| Formula | Space group | Case | Theory | Remark | Result | experimental value |
|---|---|---|---|---|---|---|
| C8H10 | Pbca, no. 61 | under biaxial strain of -3% in the (100) plane | rVV10 | doubtful: two programs disagree under rVV10 | average volume per atom 9 Å³ per atom | unstrained C8H10 (Pbca): volume 9.77 Å³/atom (150 K, diffraction) |
| Ti3TaCd2C2 | P3m1 | - | DFT-PBEsol | - | bulk modulus B_0 137 GPa | - |
| Pb3CdS2Se2 | R3m, no. 160 | - | PET-OMAD-S (machine-learned potential) | - | E_f -0.5 eV atom⁻¹ | - |
| CrPb2 | P6222, no. 180 | - | DFT (r2SCAN) | - | electronic density of states near the Fermi level (within about 0.2 eV) 0.532 states/eV per atom; electron spin polarization in an energy window around E_F 11.86 %; largest local magnetic moment (spin contribution) 4.185 μB | - |
| Sc5Co4Ga | P4/mmm, no. 123 | [100] axis strained uniaxially by +0.8% | DFT (r2SCAN) | - | electronic density of states near the Fermi level (within about 0.2 eV) 0.371 states/eV per atom; electron spin polarization in an energy window around E_F 15.24 %; largest local magnetic moment (spin contribution) 1.176 μB | - |
| La2Pt2SiGe3 | Amm2 | -3% uniaxial strain along [001] | DFT (r2SCAN) | - | average volume per atom 21 Å³ per atom | - |
| EuCuAs | I41md, no. 109 | - | DFT-PBEsol | - | average volume per atom 20 Å³ per atom | - |
| CdHgSe2 | R-3m, no. 166 | - | vdW-DF-C09 | - | electronic density of states near the Fermi level (within about 0.4 eV) 0.382 states/eV per atom | - |
| PtSi2O4 | P21/c | - | rev-vdW-DF2 | - | onset of the high-absorption region (α ≥ 10/μm) 2.403 eV; reflectivity at 589 nm 22.19 %; real part of the complex refractive index at 589 nm 2.750; extinction coefficient at 589 nm 0.275; real part of the complex refractive index at 193 nm 2.013; extinction coefficient at 193 nm 1.299 | - |
| TaNb2Mn3 | I4/mmm, no. 139 | I4/mmm chemical order, 56% hetero-pairs | DFT-PBEsol | - | E_f -0.2 eV atom⁻¹ | - |
| CoPdAs | F-43m, no. 216 | - | PET-OMat-S (machine-learned potential) | - | G_VRH 26.47 GPa; Hill-averaged Young's modulus 74.58 GPa; relative energy vs. the P4/nmm polymorph 201.4 meV atom⁻¹; Poisson's ratio (Voigt–Reuss–Hill average) 0.409 | - |
| SrMg2NiF8 | P2/m, no. 10 | up-up-down spin configuration | rVV10+U | - | largest local magnetic moment (spin contribution) 1.769 μB; energy relative to the FM-initialized state -0.162 meV per Ni atom | - |